B3LYP gives Cs$_2$PtAs$_2$ (Cmcm) an E$_{form}$ of -0.66 eV per atom.

PBE predicts that BiOF (R-3m) has a volume per atom of 16.5 Å^3/atom. Measurements on BiOF (P4/nmm) find a volume of 14.57 Å³/atom (diffraction).

spin-polarised G0W0@HSE06 predicts that Fe2ScVO6 (R3) (start: HSE06) has a separation between the conduction band edge and the lowest unoccupied d level in G₀W₀ starting from HSE06 of 0.00 eV.

r2SCAN+rVV10 predicts that Na$_2$ThGeSe$_4$ (P2/m) has an E$_{form}$ of -1.33 eV per atom.

r2SCAN+rVV10 gives KCaBr$_3$ (Cmcm) a mass per unit volume of 3.37 g/cm3, a decomposition energy ΔE$_d$ (compound minus competing phases) of -20 meV per atom and an E$_{coh}$ per atom of 3.72 eV per atom.

r2SCAN predicts that LiSi$_4$C$_2$N$_3$ (Cmc2$_1$) has a calculated VBM–CBM gap of 4.29 eV.

r2SCAN+U gives LiFe$_2$TaO$_6$ (Fdd2) a calculated VBM–CBM gap of 2.00 eV.

r2SCAN predicts that LiRhVO4 (Imma) has an E$_{form}$ of -1.96 eV per atom.

LDA against the same mixture predicts that CuNiO2 (P3121) (compare: mixture) has an energy above the competing phase assemblage in the local-density approximation of 13 meV per atom.

r2SCAN predicts that InGaS$_3$ (Cmc2$_1$) has a clamped-ion permittivity ε$_∞$ computed with the r2SCAN functional of 5.96.

r2SCAN+rVV10 predicts that ordered Rb<sub>0.5</sub>Na<sub>0.5</sub>SbO<sub>3</sub> (C2/m) has a volume per atom of 16.9 Å^3/atom.

HSE06 predicts that CsNbF$_6$ (F$\bar{4}$3m) has a calculated E$_g$^dir of 7.93 eV, a mass per unit volume of 2.67 g/cm3 and a decomposition energy ΔE$_d$ (compound minus competing phases) of 37 meV per atom.

r2SCAN predicts that AgP2O6 (Pbam) has a volume per atom of 14.9 Å^3/atom.

r2SCAN predicts that CaV2O6 (C2/m) has a calculated VBM–CBM gap of 3.20 eV.

r2SCAN predicts that Ca$_4$FeO$_5$ (R$\bar{3}$m) has a calculated E$_g$^dir of 1.12 eV.

a test of r2SCAN's magnetic order (no splitting calculated) predicts that CsCoCl$_3$ (P6$_3$/mmc) has a HSE06-calculated average altermagnetic (AM) splitting of opposite-spin bands of 0.000 eV.

r2SCAN predicts that KAgY2Se4 (Imma) has an E$_{form}$ of -1.68 eV per atom.

r2SCAN+U predicts that CsTlMnO$_3$ (P2$_1$/m) has a volume per atom of 22.5 Å^3/atom.

r2SCAN+rVV10 gives CeBa3Se7 (Imm2) a volume per atom of 31.0 Å^3/atom.

r2SCAN+rVV10 gives CdAlSbTe (R3m) a volume per atom of 31.6 Å^3/atom.

r2SCANh gives LiMgP (P4/nmm) a calculated VBM–CBM gap of 2.45 eV. When LiMgP (cubic MgAgAs type (C1b, half-Heusler), F-43m) is measured, the band gap is 2.3 eV (powder, 300 K, UV-Vis diffuse reflectance).

r2SCAN gives FeMgLi4N4 (Pmmn) a largest atom-resolved magnetic moment of 1.36 μB, a magnetisation μ$_{0M}$ of 0.00 T and a min(E$_{non}$-FM) − E$_{FM}$ of -6 meV per magnetic atom.

r2SCAN+rVV10 predicts that AgCa$_2$InSe$_4$ (Cmmm) has a calculated VBM–CBM gap of 0.30 eV.

r2SCAN+U predicts that Cu$_2$FeVO$_4$ (C2/m) has a calculated E$_g$^dir of 1.01 eV.